B8 barium oxide | DFT-r2SCAN | E_f: -2.74 eV per atom [experiment: BaO (Fm-3m): formation enthalpy -558.2 kJ/mol (298 K)]
Th4Si3S (I4/mmm, tetragonal) | DFT-r2SCAN | magnetic moment per atom: 0.00 Bohr magnetons per atom
CuAlP2Se6 (R3, rhombohedral) | HSE06+D3 | calculated energy gap: 2.19 eV
Hf3SnO8 (hafnium tin oxide) (P2, monoclinic) | DFT-r2SCAN | high-frequency dielectric constant: 4.32 | min. optical phonon freq. (Γ point): 109 cm^-1 | highest optical phonon frequency for q → 0 including the nonanalytic term: 775 cm^-1
Sc7Rh2Te2 (scandium rhodium telluride) (Imm2, orthorhombic) | r2SCAN+rVV10 | incompressibility: 84 GPa
CaPd3O4 (calcium palladium oxide) (Pm-3n, cubic) | DFT-r2SCAN | crystal density: 7.35 g/cm3 | energy relative to competing phases: -104 meV per atom | cohesive energy of the solid: 4.57 eV per atom | total density of states (TDOS) at EF: 0.13 per eV per atom
BaBe2(BO3)2 (Fddd, orthorhombic) | DFT-r2SCAN | volume per atom: 10.9 A^3/atom [experiment: volume 10.89 Å³/atom (diffraction)]
SrGaGe (P63/mmc), (10-14) surface | DFT-r2SCAN (remark: on (10−14), N next to Sr, H to Ge) | DFT-r2SCAN energy of side-by-side NH3 dissociation products: -0.40 eV
BaSrLaBiO6 (P-1, triclinic) | DFT-r2SCAN | shear modulus G: 51 GPa | Young's modulus E: 133 GPa
Sr2CdZnS4 (strontium cadmium zinc sulfide) (I-42m, tetragonal) | DFT-r2SCAN | volume per atom: 28.8 A^3/atom
Hf4BN3 (R-3m, rhombohedral) | r2SCAN+rVV10 | crystal density: 13.15 g/cm3 | energy relative to competing phases: 75 meV per atom | cohesive energy of the solid: 7.59 eV per atom | total density of states (TDOS) at EF: 0.22 per eV per atom
B1 indium arsenide, F_i | DFT-r2SCAN | excess volume of the cell with one added F atom over the pristine cell: 30.1 Å³ | F-induced change in net cell magnetic moment (one atom added): 0.00 Bohr magnetons
SrAlGe (P-6m2) | r2SCAN+rVV10 | incompressibility: 53 GPa
Mg2ZnSeS2 (Cmc2_1, orthorhombic) | DFT-r2SCAN | shear modulus G: 23 GPa | Young's modulus E: 61 GPa
SrLaCl5 (strontium lanthanum chloride) (C2/c, monoclinic) | DFT-r2SCAN | electronic part of the relative permittivity at the r²SCAN level: 3.36
K3La(PO4)2 (P2_1/m, monoclinic) | DFT-HSE06 | calculated min. direct gap: 6.84 eV